First-principles data

According to MEAM (force field), Pt$_3$Fe (P4/mmm) (under uniaxial strain of -0.8% in the [001] direction) has a volume of 14.2 Å³/atom. When unstrained Pt3Fe (Pm-3m) is measured, the volume is 14.42 Å³/atom (diffraction).